Computed values

TlAgTcBr6 (space group P312) by r²SCAN+rVV10 → V/N 31.9 Å3/atom
intermetallic La₂NiAl₇ (space group I4₁md) by r²SCAN → V/N 20.1 Å3/atom
intermetallic Ca₈Mg₂Pd (space group C2/m) by r²SCAN → V/N 34.5 Å3/atom
CmTe₂O₅Br (space group I4/mmm) by r²SCAN+rVV10 → V/N 15.0 Å3/atom
intermetallic Ag₂Au₈Bi (space group C2/m) by r²SCAN → V/N 19.4 Å3/atom
iron protactinium vanadium oxide (FePaV₂O₈) (space group Cm) by r²SCAN+U → V/N 13.8 Å3/atom
intermetallic Rh₅Pt₇ (space group P-1) by r²SCAN → V/N 14.7 Å3/atom
YAsTe (space group Pnma) by r²SCAN+rVV10 → V/N 25.2 Å3/atom
vanadium gallium germanide (V₁₂GaGe₃) (space group Pmmm) by r²SCAN → V/N 13.3 Å3/atom
calcium lanthanum platinum oxide (Ca₂LaPtO₆) (space group P2₁/c) by r²SCAN → V/N 13.7 Å3/atom
intermetallic Ca₃Mg₇Au₄ (space group C2/m) by r²SCAN → V/N 22.8 Å3/atom
C₅H₅ClN₂ (space group P2₁/c) by r²SCAN+rVV10 → V/N 10.6 Å3/atom; vs observed: volume = 10.39 Å³/atom (100 K, diffraction)